tetragonal As1 Ir1 Pd5 [No. 123]; DFT (PBEsol); average volume per atom: 15.2 Å³ per atom
Au4Ag3 [I4/mmm]; SevenNet-l3i5 (machine-learned potential); average volume per atom: 18.1 Å³ per atom
monoclinic Cu2 Ge1 S2 Te1 [No. 8]; PBE0-1/3+SOC; average volume per atom: 21.2 Å³ per atom
MgCdS2 [R-3m]; GW (G0W0@r2SCAN); calculated E_gap: 2.84 eV
ZnCdSn2P3As [P1]; r2SCAN meta-GGA; average volume per atom: 24.7 Å³ per atom
trigonal Al2 O1 Ti6 [No. 164], constrained to the Ti₆In₂O lattice; r2SCAN meta-GGA; lowest q = 0 optical phonon frequency ν_opt (minus sign if imaginary): 93.54 cm-1
orthorhombic Ba1 Bi1 I1 O2 [No. 63]; HSE06 hybrid DFT; calculated E_gap: 4.06 eV
vanadium aluminum carbide MAX phase [No. 194], (112̄0) in-plane biaxial strain of -1.5%; HISS; lowest q = 0 optical phonon frequency ν_opt (minus sign if imaginary): 122.9 cm-1
orthorhombic Au1 Mn1 Pt1 Rh1 [No. 47]; OFR2; net magnetic moment μ: 0.00 μB per atom
tetragonal Ag1 Co1 Sc2 [No. 123], under 1.5 GPa pressure; PBEsol+DMFT; largest local d moment surviving at long times in the paramagnet: 0.408 Bohr magnetons; instantaneous d-shell moment (maximum over sites): 1.481 Bohr magnetons; quasiparticle mass enhancement: 1.401
Ag [Fm-3m], +1.5% biaxial strain in the (111) plane; optB88-vdW; average volume per atom: 18.1 Å³ per atom; vs experimental value: unstrained Ag (Fm-3m): volume 16.87 Å³/atom (diffraction)
wurtzite beryllium selenide [No. 186], +1.5% [11̄00]/[112̄0] shear strain; DD-r2SCANH; calculated direct band gap: 5.493 eV; vs experimental value: unstrained BeSe (zincblende, F-43m): smallest direct gap 5.5 eV (direct gap at zone centre)
cubic Pb1 Ru1 [No. 221]; HSE06 hybrid DFT; average Fermi velocity: 7.065 10⁵ m/s
tetragonal Al1 Cu1 Pt2 [No. 123]; DFT-LDA; average volume per atom: 13.3 Å³ per atom
cubic Al1 Co1 Mn1 Ni1 [No. 216]; MS-PBEl; formation enthalpy: -0.53 eV/atom
Pb4CdSTe4 [R3m]; HSE06 hybrid DFT; calculated direct band gap: 1.009 eV; directionally averaged hole effective mass (harmonic mean): 0.200 m_e
monoclinic Ge1 Hf1 O3 [No. 11]; MS2; calculated direct band gap: 2.802 eV
orthorhombic Cd1 Se4 Te1 Zn4 [No. 44]; r2SCAN meta-GGA; lowest q = 0 optical phonon frequency ν_opt (minus sign if imaginary): 36.17 cm-1
MoRuNi2 [I-4m2]; BEEF-vdW; average volume per atom: 12.9 Å³ per atom
Rb6Au2IBr3 [C2]; HSE06 hybrid DFT; calculated E_gap: 3.83 eV
orthorhombic Bi4 O4 Se3 [No. 38], (010) in-plane biaxial strain of -1.2%; mBJ; calculated E_gap: 1.34 eV
tetragonal As1 Ni5 Si1 [No. 123]; HSE03; mean density of states in a window of roughly ±0.2 eV centred on EF: 0.437 states/eV per atom; Hill shear modulus: 68.34 GPa; Hill Young's modulus EH: 184.1 GPa; elastic constant C11: 278.6 GPa; elastic constant C12: 140.3 GPa; elastic constant C13: 177.3 GPa
monoclinic Al2 S2 Te1 [No. 9]; r2SCAN+D3(BJ) (remark: doubtful: it includes the strain energy of another functional's geometry); formation enthalpy: -1.00 eV/atom
rhombohedral C1 N1 O1 Rb1 [No. 160]; r2SCAN meta-GGA; average volume per atom: 22.9 Å³ per atom
orthorhombic P2 Se1 Te1 Zr2 [No. 44]; HSE06 hybrid DFT; calculated E_gap: 0.00 eV
monoclinic As1 Nb2 P1 [No. 8]; DFT-LDA; average volume per atom: 16.1 Å³ per atom
La6As2SbP3 [C2/m]; MACE-MPA-0 (machine-learned potential); formation enthalpy: -1.52 eV/atom
tetragonal Ni1 Rh5 [No. 123], +1% strain applied along the [001] axis; DFT (PBEsol); average volume per atom: 13.1 Å³ per atom
epsilon-Ag₃Sn [No. 59], +0.75% strain applied along the [010] axis; HISS; mean density of states in a window of roughly ±0.2 eV centred on EF: 0.202 states/eV per atom; strain energy: 0.270 meV per atom; uniaxial normal stress (compression negative): 0.633 GPa
monoclinic Mo2 S1 Se2 Te1 [No. 6]; SevenNet-l3i5+D3(BJ) (machine-learned potential); incompressibility: 54 GPa
cubic Al1 Mn1 Pt1 Rh1 [No. 216]; WC; net magnetic moment μ: 1.14 μB per atom
tetragonal Mn3 Nb2 Ti1 [No. 123], -1% strain applied along the [100] axis; AM05; mean density of states in a window of roughly ±0.2 eV centred on EF: 0.704 states/eV per atom; spin polarization ratio near the Fermi energy: -17.59 %; maximum spin magnetic moment on a single atom: 0.229 Bohr magnetons